Computed values

Calculations on a neutral platinum vacancy defect (Vac$_{Pt}$) (4-fold site) in hexagonal LaPt$_6$Ge$_3$Si in #187 (vs. pure elements, 33 atoms/cell) with PET-MAD-S 1.6 (machine-learned potential) yield a defect formation energy of 1.07 eV.
Calculations on the wurtzite cadmium telluride (10$\bar{1}$0) surface in #186 (film 11.9 angstroms in thickness) with PBEsol yield an ionization potential (IP) of 5.26 eV. In the lab, CdTe (F-43m) shows an ionisation energy of 5.9 eV (photoemission threshold).
Calculations on the hexagonal InBiO$_2$ (10$\bar{1}$0) surface in #194 (film 8.7 angstroms in thickness) with HISS yield a near-Fermi-level density of states (DOS, window half-width ≈ 0.2 eV) of 0.114 states/eV per atom.
Calculations on vanadium-site niobium (Nb$_{V}$) in monoclinic SrVSi$_2$O$_7$ in #11 (substituted fraction x = 1/4) with r²SCAN+rVV10 yield a largest atomic spin magnetic moment of 0.785 μB.
Calculations on the hexagonal Nb$_4$AuSiC$_2$ (11$\bar{2}$0) surface in #187 (film 6.3 angstroms in thickness) with HSEsol yield a computed electronic band gap of 0.00 eV.
With HISS, we obtain for rhodium-site iron (Fe$_{Rh}$) in monoclinic Mg$_2$RhCoSb$_2$ in #15 (substituted fraction x = 1/4) a near-Fermi-level density of states (DOS, window half-width ≈ 0.4 eV) of 0.181 states/eV per atom, a spin polarisation near the Fermi level of 30.86 %, a total spin magnetic moment of the cell of 10.26 μB and a largest atomic spin magnetic moment of 2.854 μB.
Calculations on the hexagonal La$_3$Rh$_2$In$_3$ (10$\bar{1}$0) surface in #189 (film 6.6 angstroms in thickness) with HSE06 yield a computed electronic band gap of 0.00 eV.
Calculations on the (100) surface of SrB2C2 in I4/mcm (10.8 Å film) with PBEsol yield an electron affinity (EA) of 3.50 eV.
With r²SCAN+rVV10, we obtain for the rhombohedral Y$_2$NiZnO$_6$ (11$\bar{2}$0) surface in #148 (film 10.9 angstroms in thickness) an ionization potential (IP) of 6.64 eV.
With r²SCAN, we obtain for the cubic Ba$_6$Sr$_2$Pd (111) surface in #225 (film 21.6 angstroms in thickness) an average distance from each atom to its closest neighbor of 3.433 Å, a slab thickness d between the centres of the outermost atoms of 18.34 Å and a smallest interatomic separation of 3.090 Å.
With vdW-DF2, we obtain for the (111) surface of Ba2OsH6 in Fm-3m (18.4 Å film) (remark: doubtful: the pseudopotential, basis or grid may have caused an error) an electron affinity (EA) of 0.59 eV.
Calculations on the tetragonal SrMn$_2$C$_2$ (100) surface in #139 (film 7.1 angstroms in thickness) with optPBE-vdW (remark: doubtful: it includes the strain energy of another functional's geometry) yield a surface energy per unit area of 1.80 J/m2.
With r²SCAN, we obtain for tetragonal SnZn$_2$Sb$_2$ in #108 a heat of formation of 0.05 eV/atom.
Calculations on Mn substituting for Ti in TiB2 in P-3m1 (1 in 18) with HISS yield a near-Fermi-level density of states (DOS, window half-width ≈ 0.4 eV) of 0.088 states/eV per atom, a spin polarisation near the Fermi level of 14.08 %, a total spin magnetic moment of the cell of 4.018 μB and a largest atomic spin magnetic moment of 3.822 μB.
Calculations on orthorhombic gallium(III) sulfide in #36 with r²SCAN+D3(BJ) yield a cell volume per atom of 20.0 Å³/atom. Measurements on Ga2S3 (Cc) find a volume of 21.34 Å³/atom (294 K, diffraction).
Calculations on manganese-site cadmium (Cd$_{Mn}$) in hexagonal Nb$_3$MnS$_6$ in #182 (substituted fraction x = 1/4) with OFR2 yield a near-Fermi-level density of states (DOS, window half-width ≈ 0.4 eV) of 0.372 states/eV per atom, a spin polarisation near the Fermi level of 39.13 %, a total spin magnetic moment of the cell of 12.42 μB and a largest atomic spin magnetic moment of 4.073 μB.
With r²SCAN, we obtain for the tetragonal Zr$_3$Fe$_2$Au (101) surface in #123 (film 8.9 angstroms in thickness) an electron work function of 3.81 eV.
With r²SCAN, we obtain for the monoclinic Rh$_4$NiZn (100) surface in #12 (film 13.0 angstroms in thickness) an average distance from each atom to its closest neighbor of 2.597 Å, a slab thickness d between the centres of the outermost atoms of 11.21 Å and a smallest interatomic separation of 2.539 Å.
With HSE06, we obtain for As substituting for P in IrPTe in Pca21 (1 in 8) (remark: doubtful: it includes the strain energy of another functional's geometry) a substitutional energy of 0.25 eV.
With r²SCAN, we obtain for monoclinic Ba$_2$LaHfO$_6$ in #12 an a of 10.65 Å, a cell parameter along the b axis of 6.148 Å and a c lattice constant of 6.223 Å.
With rev-vdW-DF2, we obtain for the cubic ZrIr$_2$Zn (110) surface in #225 (film 4.4 angstroms in thickness) a near-Fermi-level density of states (DOS, window half-width ≈ 0.2 eV) of 0.604 states/eV per atom.
Calculations on the rhombohedral SrIrZn$_2$ (11$\bar{2}$0) surface in #166 (film 10.7 angstroms in thickness) with HSE06 yield a near-Fermi-level density of states (DOS, window half-width ≈ 0.2 eV) of 0.432 states/eV per atom.
Calculations on the (100) surface of GeSiC in I41md (10.0 Å film) with r²SCAN+SOC yield a near-Fermi-level density of states (DOS, window half-width ≈ 0.2 eV) of 0.251 states/eV per atom.
Calculations on the tetragonal PtAg$_3$ (100) surface in #139 (film 8.1 angstroms in thickness) with vdW-DF3-opt1 yield an electron work function of 4.96 eV.
With r²SCAN, we obtain for a neutral Fe vacancy in FeCo3 in P4/nmm (32-atom cell) a near-Fermi-level density of states (DOS, window half-width ≈ 0.4 eV) of 0.757 states/eV per atom, a spin polarisation near the Fermi level of -66.48 %, a total spin magnetic moment of the cell of 65.79 μB and a largest atomic spin magnetic moment of 3.023 μB.
With PBEsol, we obtain for rhombohedral YInS$_2$ in #160 an elastic stiffness c44 of 17.49 GPa, a Hill-averaged Poisson ratio of 0.290, a longitudinal sound speed in the polycrystalline material of 4.091 km s⁻¹, a transverse acoustic velocity v$_T$ in polycrystalline form of 2.223 km s⁻¹ and a Debye temperature from elastic constants of 253.7 K.
With r²SCAN, we obtain for tetragonal Cs$_2$InBr$_4$Cl in #107 a Hill-averaged shear modulus G$_H$ of 2.93 GPa, a VRH Young's modulus of 8.02 GPa, an elastic stiffness c11 of 14.22 GPa, an elastic stiffness c12 of 6.23 GPa, an elastic stiffness c13 of 8.51 GPa and an elastic stiffness c33 of 15.46 GPa.
With HSE06, we obtain for orthorhombic ordered GaP$_{0.5}$As$_{0.5}$ in #26 a Hill-averaged shear modulus G$_H$ of 51.74 GPa, a VRH Young's modulus of 126.5 GPa, a Hill-averaged Poisson ratio of 0.223, a H$_V$ (empirical estimate) of 7.813 GPa, a longitudinal sound speed in the polycrystalline material of 5.545 km s⁻¹ and a transverse acoustic velocity v$_T$ in polycrystalline form of 3.313 km s⁻¹.
Calculations on the orthorhombic BaCaPb (100) surface in #62 (film 8.8 angstroms in thickness) with HSE06 (remark: doubtful: it includes the strain energy of another functional's geometry) yield a surface energy per unit area of 0.80 J/m2.
With r²SCAN, we obtain for Sc substituting for Ca in Sr3Ca2Sb3 in P63/mcm (1 in 8) a near-Fermi-level density of states (DOS, window half-width ≈ 0.4 eV) of 0.408 states/eV per atom.
With r²SCAN+rVV10, we obtain for Sb2Se3 in C2/m a computed electronic band gap of 0.15 eV. As measured, Sb2Se3 (Pnma) has a band gap of 1.2 eV (300 K).
With PBEsol, we obtain for a neutral rhodium vacancy defect (Vac$_{Rh}$) (site 2 of 3) in orthorhombic Y$_6$Rh$_5$Pd in #65 (vs. pure elements, 36 atoms/cell) a defect formation energy of 1.52 eV.